Calculations on Ge5PbSn6 [P3m1] with DFT (PBEsol) yield a formation enthalpy of 0.1 eV/atom.
With hybrid DFT (HSE06), we obtain for ClGdO4Sb2 [P4/mmm] a computed bandgap of 1.6 eV.
With rev-vdW-DF2, we obtain for HfTe6TiV [P3m1] an electronic DOS in a window of about ±0.2 eV centered on the Fermi energy of 0.566 states/eV per atom, a spin polarisation in the vicinity of the Fermi level of 38.91 % and a maximum local spin moment of 1.344 Bohr magnetons.
With MACE-MPA-0 (machine-learned potential), we obtain for Fe2Pt5Ni3 [C2/m] a Hill shear modulus of 81.93 GPa, an aggregate Young's modulus Y (VRH) of 219.1 GPa, a Poisson's ratio (Voigt–Reuss–Hill average) of 0.337, an aggregate compressional wave velocity VP of 4.668 km/s, a S-wave velocity of the polycrystalline material of 2.315 km/s and a θD from the mean sound velocity of 323.1 K.
Calculations on Co3Ni3TaW [Amm2] with DFT (r2SCAN) yield a V/N of 12 Å3/atom.
Calculations on CdNi6Ta [P4/mmm] with PET-OMat-S (machine-learned potential) yield a formation enthalpy of -0.2 eV/atom.
With MACE-MPA-0 (machine-learned potential), we obtain for NdCuIn3 [I4mm] a minimum optical phonon frequency ω_min at the Γ point (imaginary modes negative) of 46.98 1/cm.
Calculations on BaCoO8SSe [Cm] (FM configuration) with DFT (PBEsol) yield a magnetic moment per atom of 0.3 μ_B/atom.
Calculations on Fe3Ir2Ni6Pd [Pmm2] (cell parameters taken from Fe3Co2PdNi6) with hybrid DFT (HSE06) yield an electronic DOS in a window of about ±0.4 eV centered on the Fermi energy of 0.262 states/eV per atom, a spin polarisation in the vicinity of the Fermi level of 10.56 % and a maximum local spin moment of 3.558 Bohr magnetons.
With SevenNet-0 (machine-learned potential), we obtain for LaNbO6Sn2 [R-3] a minimum optical phonon frequency ω_min at the Γ point (imaginary modes negative) of -59.05 1/cm.
Calculations on AuCuZn2 [Pmmn] (-2.4% (001) biaxial strain) with vdW-DF3-opt1 yield a V/N of 14 Å3/atom. Measurements on unstrained AuCuZn2 (Fm-3m) find a volume of 14.26 Å³/atom (diffraction).
With DFT (LDA), we obtain for Ge2N2O [Cmc2_1] (+1% axial strain in the [010] direction) a V/N of 13 Å3/atom. As measured, unstrained Ge2N2O (Cmc21) has a volume of 13.68 Å³/atom (diffraction).